| crystal | symmetry | theory | E_f [eV per atom] | lab value |
|---|---|---|---|---|
| BaLa10Ru7Rh3Si8O | Amm2 | r²SCAN | -0.96 | - |
| tetragonal Pd6Zn2B | I4/m, tetragonal | r²SCAN | -0.42 | - |
| hexagonal AgF | P63/mmc, hexagonal | r²SCAN | -1.16 | AgF (Fm-3m): formation enthalpy = -205 kJ/mol (at 298 K, from a thermochemical table) |
| KCu2Sb | C2/m | vdW-DF3-opt2 | -0.11 | - |
| Li8Zn4GaGe2VS16 | P-42m | r2SCAN+rVV10 | -1.08 | - |
| orthorhombic Ti6Re2Os3Hg5 | Pmmm, orthorhombic | r2SCAN+rVV10 | -0.42 | - |
| rhombohedral BiInSe3 | R3m, rhombohedral | r2SCAN+rVV10 | -0.52 | - |
| tetragonal LaYRu4Si4 | P4/nmm, tetragonal | r²SCAN | -0.95 | - |
| orthorhombic BaNiP | Cmce, orthorhombic | r²SCAN | -1.02 | - |
| orthorhombic Ni2Ir | Cmcm, orthorhombic | r²SCAN | 0.03 | - |
| MgZrN2 | P3m1 | r²SCAN | -1.51 | - |
| Sc2Te3 | P21/m | r2SCAN+rVV10 | -1.41 | - |
| monoclinic Be4PoSe3 | Pm, monoclinic | r2SCAN+rVV10 | -0.69 | - |
| triclinic Li2Cr2O7 | P-1, triclinic | r2SCAN+rVV10 | -1.99 | - |
| YCo2Si3 | P-3m1 | r²SCAN | -0.58 | - |
| CsTaWO5F2 | P1 | r2SCAN+rVV10 | -2.91 | - |